DFT results

Crystal, Symmetry, Functional, Result, experiment
BaCo2(AsO4)2, P-3, r²SCAN+U, cell volume per atom 17 Å³/atom, "BaCo2(AsO4)2 (R-3): volume = 13.08 Å³/atom (293 K, diffraction)"
V2As24O41, P222, r2SCAN, density 4.90 g/cm3; formation energy ΔE_cp relative to the most competing phases 168 meV per atom; crystal binding energy relative to isolated atoms 4.13 eV/atom, -